DFT results

| Crystal | Space group | Case | Functional | Volume [Å³ per atom] | observed |
|---|---|---|---|---|---|
| alpha-NiS | P63/mmc | -1.2% biaxial strain in the (0001) plane | DFT-r2SCAN | 13 | unstrained NiS (P63/mmc): volume = 13.60 Å³/atom (diffraction) |
| YAlN2 | P3m1 | - | DFT-PBEsol | 14 | - |
| MgZnO2 | I-42d | - | rigid-ion Morse (force field) | 12 | - |
| trigonal Al3 As1 P2 | #156 | +0.75% uniaxial strain along [0001] | MS2 | 21 | - |
| orthorhombic Pd4 Si3 Sn2 | #38 | - | DFT-r2SCAN | 20 | - |
| monoclinic Nb1 O8 Ta2 W1 | #12 | Immm order | PET-OMAD-S (machine-learned potential) | 11 | - |
| rhombohedral ordered GaTe0.5Se0.5 | #160 | -2% biaxial strain in the (0001) plane | PBE+D3(BJ) | 26 | - |
| rhombohedral Ir1 Ni1 Si2 V2 | #160 | - | DFT-PBEsol | 15 | - |